Computed values

We ran HSE06 on Sn$_6$Si$_3$Ge in R3m, rhombohedral and found that its volume is 28.9 Å³/atom. We ran HISS on CaAuRuSi2 in I-4m2 and found that its bulk modulus is 138 GPa. When Tl$_2$PbI$_3$Cl in Cm, monoclinic is calculated with r2SCAN, the formation energy is -0.96 eV/atom. We ran r2SCAN on Li$_4$OI$_2$ in I4/mmm, tetragonal (on the lattice of Li4OBr2) (remark: without LO-TO splitting) and found that its highest zone-center phonon is 619 cm-1. We ran SOGGA on CuAlGaO4 in Imma and found that its density of states within about 0.4 eV of the Fermi level is 0.462 states/eV per atom, its spin polarisation near the Fermi level is -68.86 % and its largest spin moment on one atom is 0.624 μB. We ran r2SCAN on ZnSnO3 in C2/m and found that its lowest optical phonon at the zone centre (negative if imaginary) is 76.94 cm⁻¹, its mean lattice thermal conductivity at 300 K is 13.37 W/(m K) and its mean lattice thermal conductivity at 300 K with a single isotope of each element is 13.69 W/(m K). We ran LMBJ on Pb2SnSe3 in Imm2 and found that its calculated smallest direct gap is 0.299 eV. When Pb2SnSe3 (alloy, Fm-3m) is measured, the band gap is 0.1 eV (film, doped, 2 K, infrared Landau-level magneto-spectroscopy). When In$_3$AlAs$_3$Sb in Pmm2, orthorhombic is calculated with PET-OMat-S (machine-learned potential), the bulk modulus is 48 GPa.